- PtGe2 in Fm-3m: BLYP (remark: doubtful: it includes the strain energy of another functional's geometry) ΔE_f -0.18 eV/atom
- Cs4K3RbCd8Sb4As4 in P1: DFT-r2SCAN ΔE_f -0.52 eV/atom
- Sr2Ga2Al in C2/m: WC (remark: doubtful: it includes the strain energy of another functional's geometry) ΔE_f -0.49 eV/atom
- TiCo2Ni3Al4 in P4mm: vdW-DF2 (remark: doubtful: it includes the strain energy of another functional's geometry) ΔE_f -0.55 eV/atom
- Ti4NbGe3 in I4/mcm: DFT-HSE06 (remark: doubtful: it includes the strain energy of another functional's geometry) ΔE_f -0.70 eV/atom
- Sr2Pd2Ag in P4/mbm: r²SCAN+SOC (remark: doubtful: it includes the strain energy of another functional's geometry) ΔE_f -0.47 eV/atom
- ZrSnS3Se in Cm, two-dimensional (2D) nanosheet, 1-layer slab: rev-vdW-DF2 ΔE_f -0.92 eV/atom
- magnesium orthogermanate in Fd-3m: DFT-HSE06 (remark: doubtful: it includes the strain energy of another functional's geometry) ΔE_f -2.47 eV/atom
- Mg2Cd3S4Se in Imm2: DFT-r2SCAN ΔE_f -1.13 eV/atom
- FeHgO in C2/m: DFT-HSE06 (remark: doubtful: it includes the strain energy of another functional's geometry) ΔE_f -0.59 eV/atom
- Sr2PdAuIn4 in Amm2: BEEF-vdW (remark: doubtful: it includes the strain energy of another functional's geometry) ΔE_f -0.52 eV/atom
- ZnGa4As4S in R3m: DFT-PBEsol ΔE_f -0.40 eV/atom
- Li12BiSb3 in Imm2: DFT-HSE06 (remark: doubtful: it includes the strain energy of another functional's geometry) ΔE_f -0.70 eV/atom
- rock salt cadmium oxide: r²SCAN+D3(BJ) ΔE_f -1.29 eV/atom [expt.: formation enthalpy = -61 kcal/mol (NaCl structure)]
- CeSiO4 in I41/amd: DFT-HSE06 ΔE_f -3.34 eV/atom [expt.: formation enthalpy = -1972 kJ/mol (powder, 298 K, oxide melt solution calorimetry)]
- Ga2Al3P5 in Cm: SCAN (remark: doubtful: it includes the strain energy of another functional's geometry) ΔE_f -0.63 eV/atom
- V2B3 in Cmcm: PET-MAD-S 1.6 (machine-learned potential) ΔE_f -0.87 eV/atom [expt.: formation enthalpy = -82.5 kcal/mol (298 K)]
- Co5Ni4Cu2Ag in Cm: DFT-r2SCAN ΔE_f 0.15 eV/atom
- Zr2Pt3Si4 in Cmce: DFT-PBEsol ΔE_f -0.95 eV/atom
- Ni2Au3CuSn6 in P-31m: DFT-r2SCAN ΔE_f -0.16 eV/atom
- In3Al2B3P8 in P222: DFT-PBEsol ΔE_f -0.10 eV/atom
- IrRu8 in I4/mmm: optPBE-vdW (remark: doubtful: it includes the strain energy of another functional's geometry) ΔE_f 0.09 eV/atom
- La2PbGe2 in P4/mbm: DFT-PBEsol ΔE_f -0.80 eV/atom
- Mg2Pb2TeSSe2 in P-1: DFT-r2SCAN ΔE_f -0.93 eV/atom
- Cs2HfBrCl4I in I4mm: DFT-PBEsol ΔE_f -1.94 eV/atom
- TaAu4 in I4/mmm: MS0 (remark: doubtful: it includes the strain energy of another functional's geometry) ΔE_f -0.11 eV/atom
- TiRu6Al5 in Cmmm: DFT-HSE06 (remark: doubtful: it includes the strain energy of another functional's geometry) ΔE_f -0.88 eV/atom
- RuPt in P4/nmm: DFT-HSE06 (remark: doubtful: it includes the strain energy of another functional's geometry) ΔE_f -0.03 eV/atom
- YAg2GaAl in P4/nmm: DFT-PBEsol ΔE_f -0.39 eV/atom
- Zr2VMnGe2 in P-4m2: PET-OMat-S (machine-learned potential) ΔE_f -0.62 eV/atom
- KIrS2 in P-3m1: PET-MAD-S 1.6 (machine-learned potential) ΔE_f -0.87 eV/atom
- Ag3GeS4 in Pmn21: GAM (remark: doubtful: it includes the strain energy of another functional's geometry) ΔE_f -0.10 eV/atom